{"compound": "cubic In2CdS4", "space_group": "Fd-3m, #227", "method": "hybrid DFT (HSE06)", "calculated energy gap [eV]": 2.24, "experiment": "band gap 2.3 eV (thiospinel, powder, UV-vis/NIR diffuse reflectance)"}